We ran EAM (force field) on Al$_3$Zr$_2$ in P4/m and found that its mean atomic volume is 20.1 Å³/atom. We ran BEEF-vdW on PbSiTe3 in P-31m and found that its mean atomic volume is 34.9 Å³/atom. When bismuth oxytelluride in I4/mmm is calculated with LDA, the mean atomic volume is 19.4 Å³/atom. When CrZnF$_6$ in R-3 (uniaxial [0001] strain of -1.2%) is calculated with HISS, the mean atomic volume is 12.8 Å³/atom. When ordered Pt$_3$Te$_{1.5}$Se$_{0.5}$ in R3 is calculated with MS1, the mean atomic volume is 20.1 Å³/atom. When ordered Sn$_{0.25}$Si$_{0.25}$Ge$_{0.5}$ in P-4m2 is calculated with GFN1-xTB (tight binding), the mean atomic volume is 25.2 Å³/atom. We ran r²SCAN on ordered Sc$_{0.5}$Ga$_{0.25}$Al$_{0.25}$N in P4/mmm (biaxial ε$_∥$ = +2.4%, (001) plane) and found that its mean atomic volume is 10.6 Å³/atom. We ran optB88-vdW on Zn$_2$K$_3$F$_7$ in I4/mmm (biaxial ε$_∥$ = +1.6%, (100) plane) and found that its mean atomic volume is 15.2 Å³/atom. In experiments on unstrained Zn2K3F7 (I4/mmm), the volume is 14.54 Å³/atom (diffraction). When WPtPbO$_6$ in P312 is calculated with PET-OMAD-S (machine-learned potential), the mean atomic volume is 14.0 Å³/atom. When Pt$_2$BaB$_2$C in I4/mmm is calculated with r²SCAN, the mean atomic volume is 14.2 Å³/atom. We ran PET-OMat-S (machine-learned potential) on InV$_2$ in I4/mmm (uniaxial [001] strain of -1.5%) and found that its mean atomic volume is 16.1 Å³/atom. We ran GGA-PBEsol on Co$_3$Mo in Pm-3m and found that its mean atomic volume is 11.1 Å³/atom. In experiments on Co3Mo (P63/mmc), the volume is 11.69 Å³/atom (diffraction). When SiAsS in P-1 (+2.4% uniaxial strain along [100]) is calculated with vdW-DF3-opt1, the mean atomic volume is 22.8 Å³/atom. When Zn$_2$Sc in P6/mmm (biaxial ε$_∥$ = -2%, (0001) plane) is calculated with OFR2, the mean atomic volume is 16.4 Å³/atom. When GaSc$_2$P in Cmcm is calculated with GGA-PBEsol, the mean atomic volume is 18.8 Å³/atom. We ran r²SCAN on PdNi$_5$ in R32 and found that its mean atomic volume is 11.4 Å³/atom.